Simulation summary

Task: estimate the r²SCAN result for hexagonal ZnS.
Answer: mean lattice thermal conductivity at 300 K 38.58 W/(m K), lattice thermal conductivity across the c axis at 300 K 38.11 W/(m K), lattice thermal conductivity along the c axis at 300 K 39.52 W/(m K) and mean lattice thermal conductivity at 300 K with a single isotope of each element 42.69 W/(m K)
Measurements on ZnS (wurtzite, P63mc) find a thermal conductivity of 27 W/(m K) (in the basal plane). Measurements on ZnS (zincblende, F-43m) find a thermal conductivity of 26.5 W/(m K) (273 K).

Q: What does GGA-PBEsol give for SnSi7 [#156] (-0.8% uniaxial strain parallel to [1-100])?
A: The density of states within about 0.2 eV of the Fermi level is 0.110 states/eV per atom, the energy relative to the unstrained cell is 0.368 meV/atom and the uniaxial stress, positive in tension is -0.782 GPa.

Q: What does PBEsol+D3(BJ) give for GaSnCsCl6 [#149] (remark: doubtful)?
A: The hole mass (harmonic mean over directions) is 5.555 m_e.

Task: estimate the HSEsol result for Ge4AsP3 [#107].
Answer: calculated band gap 0.00 eV

Q: What does GGA-PBEsol give for PdCo2Fe [#99]?
A: The formation energy is 0.03 eV/atom.

Q: What does GGA-PBEsol give for Ga2In3As2Sb3 [#160]?
A: The shear modulus (Hill average) is 25.16 GPa, the Young's modulus (Hill average) is 64.72 GPa, the elastic constant C11 is 87.29 GPa, the elastic constant C12 is 34.47 GPa, the elastic constant C13 is 28.71 GPa and the elastic constant C33 is 96.08 GPa.

Q: What does HSE06+D3(BJ) give for VSSe [#186]?
A: The density of states within about 0.2 eV of the Fermi level is 0.114 states/eV per atom, the spin polarisation near the Fermi level is 83.99 % and the largest spin moment on one atom is 1.283 μB.

Task: estimate the r²SCAN result for AgMnSc2C [#123] (+1.5% uniaxial strain parallel to [001]).
Answer: mean transverse strain -0.275 %

Task: estimate the r²SCAN result for Lu [P63/mmc].
Answer: resistivity at 300 K 50.5 μΩ cm
Measurements on Lu (P63/mmc) find a resistivity of 56 μΩ cm.

Q: What does r²SCAN give for PbThLi2Se4 [#10]?
A: The density is 6.241 g/cm³, the mean distance to the nearest neighbour is 2.889 Å, the lattice constant a is 6.935 Å, the lattice constant b is 4.248 Å, the lattice constant c is 7.387 Å and the β of the conventional cell is 109.9 °.

Q: What does r2SCAN+D3(BJ)-ATM give for CdZn2Mg2O5 [#8]?
A: The calculated band gap is 1.48 eV.

Q: What does GGA-PBEsol give for Au6LiAg [Cmmm] (+1.5% uniaxial strain along [010])?
A: The lowest optical phonon at the zone centre (negative if imaginary) is 53.14 cm⁻¹.

Task: estimate the SevenNet-0 (machine-learned potential) result for BaLaTe2 [R-3m] (-1% biaxial strain in the (0001) plane) (remark: without LO-TO splitting).
Answer: highest zone-center phonon 103 cm-1

Task: estimate the r²SCAN result for zinc-blende MgSe [#216] (+0.75% biaxial strain parallel to (111)).
Answer: calculated band gap 3.24 eV
As measured, unstrained MgSe (zinc blende, F-43m) has a band gap of 4.05 eV (300 K).

Q: What does TASK give for OsHBr6 [C2/m] (at 2 GPa)?
A: The largest spin moment on one atom is 1.885 μB.

Q: What does DD-r2SCANH give for CaTe [P63/mmc] (+1.5% uniaxial strain along [1-100])?
A: The calculated band gap is 2.83 eV.
Measurements on unstrained CaTe (Fm-3m) find an optical gap of 4.1 eV.

Task: estimate the SOGGA result for MnCr3Ta2 [#166] (cell parameters taken from Ta2V3Mn).
Answer: calculated band gap 0.00 eV

Q: What does CAM-B3LYP give for ZnCdCs2F6 [#225]?
A: The volume is 16.5 Å³/atom.

Task: estimate the r2SCAN+SOC result for Ga2CuAgSe4 [#82] (pressure: 4 GPa).
Answer: volume 22.1 Å³/atom

Task: estimate the EAM (force field) result for NiCoZr2 [#11] (+1% biaxial strain parallel to (001)) (remark: doubtful: it relaxed to a cell whose proportions differ from the given one's by over 8%).
Answer: lowest optical phonon at the zone centre (negative if imaginary) 34.63 cm⁻¹

Q: What does LDA give for alpha-HgS (-1.6% biaxial strain parallel to (11-20))?
A: The volume is 21.6 Å³/atom.
In the lab, unstrained HgS (P3221) shows a volume of 23.55 Å³/atom (diffraction).

Q: What does HSE give for Ga2Ag2TeSe3 [#5]?
A: The highest zone-centre vibration of the computed cell is 236.0 cm⁻¹.

Q: What does HSE give for SnGa4Sb2Te [#121]?
A: The volume is 29.5 Å³/atom.

Task: estimate the PET-MAD-S 1.6 (machine-learned potential) result for SrB2PtO6 [#148] ((11-20) plane strained biaxially by +3%, remaining dimensions unchanged).
Answer: energy relative to the unstrained cell 16.16 meV/atom and mean in-plane stress, positive in tension 6.944 GPa